Computed values

1. Sr5Ga5Sn (P-6m2, #187): r²SCAN length of lattice vector a 5.770 Å, length of lattice vector c 10.52 Å, ρ 4.958 g/cm3, average nearest-neighbor distance ⟨d_NN⟩ 3.055 Å
2. Sc5GaN6 (C2/m, #12), (001) biaxial strain, ε = +2%: HSE length of lattice vector a 5.573 Å, unit cell dimension b 9.646 Å, length of lattice vector c 5.434 Å, ρ 4.581 g/cm3, average nearest-neighbor distance ⟨d_NN⟩ 2.240 Å, minimum first-shell distance around Sc 2.236 Å
3. Fe3Ge (Fm-3m): GGA-PBEsol length of lattice vector a 5.634 Å, ρ 8.921 g/cm3, average nearest-neighbor distance ⟨d_NN⟩ 2.440 Å; vs experiment: Fe3Ge (Fm-3m): a = 5.77 Å (nanostructure, HAADF-STEM)
4. Ti6MoCo5 (Immm, #71): r²SCAN length of lattice vector a 4.266 Å, unit cell dimension b 6.019 Å, length of lattice vector c 12.79 Å, ρ 6.851 g/cm3, average nearest-neighbor distance ⟨d_NN⟩ 2.584 Å